Calculated properties

Formula, Symmetry, Case, Functional, ρph(300 K) in the ab plane [uOhm cm], Phonon contribution to the c-axis resistivity at 300 K [uOhm cm], Electron-phonon interaction constant lambda, Electron mean free path at 300 K [nm], expt.
TiPd2Cu, I4/mmm, -, r2SCAN meta-GGA, 15.55, 7.791, 0.174, 11.46, -
TiWNi₂Zn₂, P3̄m1, -, r2SCAN meta-GGA, 35.43, 22.03, 0.311, 6.276, -
WIr₂Si₂, P3̄m1, -, r2SCAN meta-GGA, 36.93, 32.78, 0.942, 2.921, -
NaCl-type LaO, -, "(001) biaxial strain, ε∥ = +3%, ε⊥ = 0", DFT (PBEsol), 20.31, 19.14, 0.667, 4.812, "unstrained LaO (Fm-3m): electron–phonon coupling constant 0.68 (polycrystal, by McMillan's formula, McMillan equation); unstrained LaO (NaCl type, Fm-3m): resistivity 270 μΩ cm (300 K)"